* LiTiPtGa (space group F-43m), on the lattice of LiZrPtGa: HSE06 computed band gap 1.45 eV
* Mg2AgAlTe4 (space group I-42m), -0.5% biaxial strain in the (100) plane: evGW@r2SCAN computed band gap 3.30 eV
* Zn$_3$Ni$_2$Ta (space group P4/mmm, #123): HSE06 computed band gap 0.00 eV
* CuS (space group P6$_3$/mmc, #194): rSCAN computed band gap 0.00 eV
* Ga$_2$CdO$_4$ (space group R3m, #160): HSE06 computed band gap 2.55 eV; vs experimental value: Ga2CdO4 (Fd-3m): band gap 3.5 eV (powder, diffuse reflectance)
* ordered AgAlSTe$_{0.5}$Se$_{0.5}$ (space group P1, #1), P1 ordered phase, 67% dissimilar pairs: r2SCAN0 computed band gap 3.47 eV
* PbRh$_2$As (space group Pmc2$_1$, #26), lattice parameters set to Rh$_2$GeAs values: r2SCAN computed band gap 0.00 eV
* Hf2ZnC (space group Cmcm): SOGGA computed band gap 0.00 eV
* ordered In$_{0.625}$Ga$_{0.375}$Se (space group P3m1, #156), uniaxial strain ∥ [11$\bar{2}$0]: +2%: rev-vdW-DF2 (remark: doubtful: the gap is so narrow that the bands may be crossed or inverted) computed band gap 0.14 eV
* Cu$_2$NaSbS$_4$ (space group I$\bar{4}$2m, #121), lattice parameters set to AgCu$_2$SbS$_4$ values: SCAN0 computed band gap 2.07 eV
* B2 RuTi, [111] axis strained by -1.5%, remaining dimensions unchanged: PBEsol computed band gap 0.00 eV; vs experimental value: unstrained RuTi (B2, Pm-3m): band gap 0 eV (a metal, no gap)
* TaAlSi (space group P21/m), +0.75% biaxial strain in the (010) plane: r2SCAN computed band gap 0.00 eV
* Ag3InAl2Se6 (space group I-42d): HSE06 computed band gap 1.81 eV
* NiRuMoW (space group Pmm2, #25), uniaxial strain ∥ [010]: +1.6%: r2SCAN computed band gap 0.00 eV
* CoCa$_2$O$_3$ (space group Immm, #71): PBEsol computed band gap 0.00 eV
* Hg$_4$Cd$_2$S$_5$Se (space group P3m1, #156): r2SCANh computed band gap 0.65 eV
* Zn$_4$Cd$_3$S$_5$Se$_2$ (space group R3m, #160), lattice parameters set to Mg$_3$Zn$_4$S$_5$Se$_2$ values: HSE06 computed band gap 1.82 eV
* Sc6Ga2N (space group Fm-3m): LDA computed band gap 0.00 eV
* AgAuF$_6$ (space group P312, #149): r2SCAN+D3(BJ) computed band gap 0.62 eV
* MgMn2NbO6 (space group P1): optPBE-vdW computed band gap 0.51 eV
* MoTi (space group P4/nmm, #129): r2SCAN computed band gap 0.00 eV
* AlSn$_2$MgCa (space group I$\bar{4}$m2, #119), lattice parameters set to CaMgGa$_2$Al values: HSE06 computed band gap 0.00 eV
* MoSrS$_3$ (space group Pm$\bar{3}$m, #221), under 6 GPa: r2SCAN computed band gap 0.00 eV
* C$_{14}$H$_{18}$Br$_2$At$_2$N$_2$ (space group P$\bar{1}$, #2), uniaxial strain ∥ [100]: -0.75%: HSE06 computed band gap 3.54 eV
* CrNi6As (space group P4/mmm), on the lattice of CrNi6Sb: PBEsol+DMFT computed band gap 0.00 eV
* CoLa (space group P6$_3$/mmc, #194), +0.5% (0001) biaxial strain: PBEsol computed band gap 0.00 eV
* Ba$_2$AsTaO$_6$ (space group Fm$\bar{3}$m, #225): v2-sregTM computed band gap 2.38 eV
* Ga$_2$NiP$_3$ (space group Cm, #8): SCAN computed band gap 0.00 eV
* Mo$_3$S$_4$Se$_2$ (space group Cm, #8), under 4 GPa: GW (G₀W₀@HSE06) computed band gap 1.10 eV
* Ca2Ag7AuP4 (space group Pm), +2.4% biaxial strain in the (001) plane, other dimensions held: HSE06 computed band gap 0.00 eV
* In$_2$Ag$_3$ (space group C2/m, #12): HSE12s computed band gap 0.00 eV
* In$_2$CuAg$_2$Ni (space group P3m1, #156): LAK computed band gap 0.00 eV